Calculated properties

Q: What does revPBE+D3 give for thenardite (Na2SO4) (Fddd)?
A: The volume is 12.7 Å³/atom.
Measurements on it find a volume of 12.67 Å³/atom (diffraction).

Task: estimate the DFT-HSE06 result for rhombohedral sodium indate (NaInO2) (R-3m, No. 166).
Answer: formation energy -1.68 eV/atom

Task: estimate the r2SCANh result for Y-124 (Y-124).
Answer: net magnetic moment 0.02 μB/atom

Task: estimate the PBE+D3 result for orthorhombic strontium gallium sulfide (SrGa2S4) (Fddd, No. 70) (remark: of the electrons alone, at long wavelengths).
Answer: refractive index 2.33 and birefringence 0.253

Task: estimate the r2SCAN+D3 result for tetragonal lanthanum oxide chloride (P4/nmm, No. 129).
Answer: lattice constant a 4.104 Å and lattice constant c 6.898 Å
Measurements on it find a = 4.119, c = 6.883 Å (298 K).

Task: estimate the HSE06 with spin-orbit coupling result for Ruddlesden-Popper Sr2TiO4 (I4/mmm) (on the r2SCAN structure).
Answer: calculated least direct gap 3.69 eV

Q: What does AM05 give for orthorhombic perovskite NaOsO3?
A: The bulk modulus is 159 GPa.
In experiments on it, the bulk modulus is 152 GPa (orthorhombic perovskite, synchrotron XRD compression to 41 GPa).

Task: estimate the r2SCANh result for Na2SrGeS4 (R3c) (on the r2SCAN structure).
Answer: calculated band gap 3.82 eV
In the lab, Na2SrGeS4 (R3c) shows a band gap of 3.8 eV (powder, optical absorption edge).

Task: estimate the DFT-r2SCAN result for red bronze KMo3O9 (C2/m, No. 12).
Answer: formation energy -2.16 eV/atom

Q: What does optB86b-vdW give for hexagonal tungsten monocarbide (P-6m2, No. 187)?
A: The longitudinal speed of sound is 7.06 km/s, the transverse speed of sound is 4.29 km/s and the Debye temperature is 643 K.
Experiment gives it a longitudinal speed of sound of 7.04 km/s (ceramic, hot-pressed, 2.8 wt% W2C, about 1% porosity), a transverse speed of sound of 4.18 km/s (ultrasonic) and a Debye temperature of 453 K.

Q: What does AM05 give for chalcopyrite lithium gallium ditelluride?
A: The formation energy is -0.59 eV/atom.

Task: estimate the DFT-HSE06 result for bertrandite (Be4Si2O7(OH)2).
Answer: formation energy -2.58 eV/atom